Task: estimate the r2SCAN result for SrLaGa₈ in No. 12.
Answer: distance from gallium to the closest atom in its first coordination shell 2.488 Å and distance from gallium to the furthest atom in its first coordination sphere 2.623 Å

Q: What does MACE-MPA-0 (machine-learned potential) give for NbTe4 in P4/mcc?
A: The volume per atom is 29.5 A^3/atom.
In the lab, NbTe4 (P4/mcc) shows a volume of 27.67 Å³/atom (diffraction).